Computed values

HfNi2Sn (Fm-3m), on the lattice of TiNi2Sn by r2SCAN+rVV10 => magnetic moment 0.00 μB/atom
WRhCo2 (P4/mmm), on the lattice of TaRhCo2 by GGA-PBE => magnetic moment 0.18 μB/atom
V3Sn (Pm-3n), on the lattice of V3Ge by GGA-PBE => magnetic moment 0.00 μB/atom
TiNi2Sn (Fm-3m), on the lattice of ScNi2Sn by GGA-PBEsol => magnetic moment 0.00 μB/atom
NbCu3 (Pm-3m), on the lattice of NbZn3 by GGA-PBEsol => magnetic moment 0.00 μB/atom
NiAgIr2 (P4/mmm), on the lattice of NiAgCu2 by r²SCAN => magnetic moment 0.00 μB/atom
VCl2 (Fm-3m) by GGA-PBEsol => magnetic moment 1.00 μB/atom
VZr2CN2 (I4mm), on the lattice of HfZr2CN2 by GGA-PBEsol => magnetic moment 0.20 μB/atom
HfNiGe (F-43m), on the lattice of TiNiGe by GGA-PBE => magnetic moment 0.00 μB/atom
VFe2Cd (Fm-3m) by DFT-LDA => magnetic moment 0.25 μB/atom
TiAl3-type VPt3 by DFT-LDA => magnetic moment 0.00 μB/atom [measured: saturation moment per atom 0.025 μB (4.2 K, high-field magnetization to 150 kOe)]
VSe (P63/mmc) by GGA-PBEsol (remark: not the ground state) => magnetic moment 1.00 μB/atom